{"formula": "Fe₈Zn₃NiO₁₆", "sg": "Pmm2", "xc": "DFT-r2SCAN", "magnetic moment [μ_B/atom]": 0.07}
{"formula": "AlGaScN₃", "sg": "P3m1", "xc": "MACE-MPA-0 (machine-learned potential)", "remark": "without LO-TO splitting", "top zone-centre optical mode [cm-1]": 668}
{"formula": "BiOI", "case": "sheet, +1% uniaxial strain along a shortest lattice vector", "xc": "DFT-PBE", "EA [eV]": 4.87}
{"formula": "wurtzite ZnSe", "sg": "P63mc", "xc": "MACE-MPA-0 (machine-learned potential)", "C44 [GPa]": 22.21, "ν_H": 0.308, "isotropic aggregate V_P [km s⁻¹]": 4.306, "transverse sound velocity v_t of the polycrystalline aggregate [km s⁻¹]": 2.269, "Debye temperature derived from elastic moduli [K]": 262.5, "experiment": "ZnSe (F-43m): longitudinal speed of sound = 4.58 km/s, transverse speed of sound = 2.46 km/s, Debye temperature = 278.5 K (from elastic constants, ultrasonic elastic constants at low temperature); ZnSe (zinc blende, F-43m): Poisson's ratio = 0.28"}
{"formula": "Al₃Ga₂Sc₃N₈", "sg": "P3m1", "xc": "PET-MAD-S 1.6 (machine-learned potential)", "atomic volume [Å^3/atom]": 12.1}
{"formula": "ordered W₀.₂₅Mo₀.₇₅S₂", "sg": "Imm2", "xc": "GFN1-xTB (tight binding)", "remark": "doubtful: it relaxed to a cell whose proportions differ from the given one's by over 8%", "atomic volume [Å^3/atom]": 17.6}
{"formula": "Mg4N", "sg": "Pm-3m", "xc": "SevenNet-l3i5 (machine-learned potential)", "min. optical phonon freq. at Γ (imag. as negative) [cm-1]": 183.6}
{"formula": "ordered In₀.₅Ga₀.₅Se", "case": "two-dimensional (2D) nanosheet", "xc": "BLYP", "ionization potential (IP) [eV]": 5.60}
{"formula": "InScZrC", "sg": "P6̄m2", "xc": "LAK", "near-Fermi-level density of states (DOS, window half-width ≈ 0.2 eV) [states/eV per atom]": 0.524}
{"formula": "YCd2", "sg": "P6/mmm", "case": "+4.5% biaxial strain in the (11-20) plane", "xc": "DFT-PBE", "calculated E_g [eV]": 0.00}
{"formula": "Mo₂W₂Ta", "sg": "C2/m", "case": "ε_biax = +1.6% in the (001) plane", "xc": "EAM (force field)", "energy difference ΔE with respect to the unstrained lattice [meV per atom]": 11.68, "mean in-plane stress σ_∥ (positive = tensile) [GPa]": 7.165}
{"formula": "Pt2GeSi", "sg": "Pmc21", "case": "+0.75% biaxial strain in the (001) plane", "xc": "DFT-PBE", "atomic volume [Å^3/atom]": 16.3}
{"formula": "K2NiF4-type dicalcium silicate", "case": "+2% (110) biaxial strain, out-of-plane dimension fixed", "xc": "vdW-DF-cx", "energy difference ΔE with respect to the unstrained lattice [meV per atom]": 10.73, "mean in-plane stress σ_∥ (positive = tensile) [GPa]": 7.557}
{"formula": "dhcp Al", "sg": "P63/mmc", "xc": "DFT-r2SCAN", "atomic volume [Å^3/atom]": 15.9, "experiment": "Al (Fm-3m): volume = 16.41 Å³/atom (diffraction)"}
{"formula": "MnTm₂BaO₅", "sg": "I4/mcm", "xc": "PBE+U", "a [Å]": 6.520, "length of lattice vector c [Å]": 11.71}
{"formula": "ordered PbSe₀.₆Te₀.₄", "sg": "C2/m", "case": "ε_biax = -1.6% in the (0001) plane", "xc": "DFT-r2SCAN", "energy difference ΔE with respect to the unstrained lattice [meV per atom]": 3.655, "mean in-plane stress σ_∥ (positive = tensile) [GPa]": -1.156}